{"formula": "MgW2MoN6", "sg": "R3m", "xc": "r2SCAN", "average volume per atom [Å³ per atom]": 9.6}
{"formula": "rutile-type manganous fluoride", "xc": "r2SCAN+U", "average volume per atom [Å³ per atom]": 13.2, "experimental value": "volume 13.11 Å³/atom (diffraction)"}
{"formula": "AgRuO(PO₄)", "sg": "P2₁2₁2₁", "xc": "HSE06+D3", "average volume per atom [Å³ per atom]": 11.5}
{"formula": "KNbSe₂", "sg": "R3m", "xc": "r2SCAN+rVV10", "average volume per atom [Å³ per atom]": 22.6, "experimental value": "KNbSe2 (P63/mmc): volume 22.34 Å³/atom (diffraction)"}
{"formula": "Y₂CoTi₂N₅", "sg": "C2/m", "xc": "r2SCAN", "average volume per atom [Å³ per atom]": 11.1}
{"formula": "GaMoO₃", "sg": "R-3", "xc": "HSE06", "average volume per atom [Å³ per atom]": 10.5}
{"formula": "Ni₃GaAs₃", "sg": "P-1", "xc": "r2SCAN+rVV10", "average volume per atom [Å³ per atom]": 14.7}
{"formula": "SrMg₂Ge", "sg": "P4/nmm", "xc": "r2SCAN", "average volume per atom [Å³ per atom]": 25.3}
{"formula": "NiIrCl5", "sg": "C2/m", "xc": "r2SCAN+U+rVV10", "average volume per atom [Å³ per atom]": 21.4}
{"formula": "CaBi₂ZrS₆", "sg": "C2/m", "xc": "r2SCAN", "average volume per atom [Å³ per atom]": 26.8}
{"formula": "Mn2VS3", "sg": "Pbcm", "xc": "r2SCAN+rVV10", "average volume per atom [Å³ per atom]": 16.3}
{"formula": "NiCoTe₃", "sg": "Imma", "xc": "r2SCAN+rVV10", "average volume per atom [Å³ per atom]": 21.9}
{"formula": "Sc₂Ge₅", "sg": "Pmmn", "xc": "r2SCAN", "average volume per atom [Å³ per atom]": 18.4}
{"formula": "PbMnO3", "sg": "Fd-3m", "xc": "r2SCAN+U+rVV10", "average volume per atom [Å³ per atom]": 12.3}
{"formula": "Th₆Ir₂O₈H₉", "sg": "P4/m", "xc": "r2SCAN+rVV10", "average volume per atom [Å³ per atom]": 11.6}
{"formula": "La₄Si₁₁As₁₆", "sg": "Pmn2₁", "case": "NSP calculation", "xc": "r2SCAN+rVV10", "average volume per atom [Å³ per atom]": 23.2}